DFT results

With MS2, we obtain for rock-salt TmAs (space group Fm-3m) an average volume per atom of 22.9 Å^3/atom. Measurements on it find a volume of 23.28 Å³/atom (diffraction).

Calculations on K2Mg(CO3)2 (space group R-3m) with BEEF-vdW yield an E_form of -1.93 eV per atom.

With RPBE, we obtain for rock salt titanium nitride (space group Fm-3m, no. 225) an elastic tensor component C33 of 543 GPa, an elastic tensor component C44 of 160 GPa and an elastic tensor component C66 of 160 GPa. When it is measured, the C44 is 170 GPa (cubic).

With SCAN, we obtain for fluorite-type barium fluoride (remark: without LO-TO splitting) a highest-frequency Γ mode without LO–TO splitting of 248 cm⁻¹. Experiment gives it a highest zone-centre phonon of 240.9 cm⁻¹ (fluorite, single crystal, 300 K, Raman spectroscopy).

Calculations on Mn2Al3Si3O11(OH)3 (space group P21/m) with r2SCAN0 yield a calculated energy gap of 6.55 eV.

With MS2, we obtain for scheelite-type barium molybdate (space group I41/a, no. 88) a calculated energy gap of 4.37 eV. Experiment gives BaMoO4 (I41/a) an optical gap of 4.43 eV (at an unstated temperature, by optical absorption, on a single crystal).

Calculations on perovskite neodymium gallate with r2SCAN, harmonic (remark: without LO-TO splitting) yield a highest-frequency Γ mode without LO–TO splitting of 695 cm⁻¹.

Calculations on titanite-type CaSi2O5 with RPBE yield an E_form of -2.63 eV per atom. Experiment gives CaSi2O5 (P-1) a formation enthalpy of -2483 kJ/mol (by high-temperature oxide melt calorimetry).

Calculations on VCl3 (vanadium(III) chloride) (space group R-3, no. 148) with r2SCAN yield an a-axis lattice constant of 6.125 Å and a unit-cell edge length c of 18.090 Å. When it is measured, a = 6.045 Å (FeCl3 type, X-ray powder diffraction).

Calculations on orthorhombic silicon diselenide (space group Ibam, no. 72) (on the r2SCAN+rVV10 structure) with HSE06 with spin-orbit coupling yield a calculated minimum direct band gap of 2.85 eV.

With vdW-DF2, we obtain for argyrodite-type Ag8SiS6 (space group Pna21, no. 33) (remark: it relaxed far from the starting structure) an E_form of -0.27 eV per atom.

With PBE, we obtain for EuIr2Si2 (space group I4/mmm, no. 139) an E_form of -0.97 eV per atom.

With PET-OMat (a learned potential that was trained on PBE), at its own relaxed structure and not DFT's, we obtain for BeI2 (space group I41/acd) an average volume per atom of 38.4 Å^3/atom. Experiment gives BeI2 (I41/acd) a volume of 33.01 Å³/atom (diffraction).

Calculations on chalcopyrite copper indium diselenide with AM05 yield an elastic tensor component C33 of 79.0 GPa, an elastic tensor component C44 of 33.1 GPa and an elastic tensor component C66 of 32.9 GPa.

Calculations on cubic perovskite rubidium calcium fluoride with LAK yield an E_form of -3.81 eV per atom.

With revPBE, we obtain for cubic sodium chlorate an elastic tensor component C33 of 29.9 GPa, an elastic tensor component C44 of 9.4 GPa and an elastic tensor component C66 of 9.4 GPa. As measured, it has a C44 of 12 GPa (single crystal, diffuse X-ray scattering).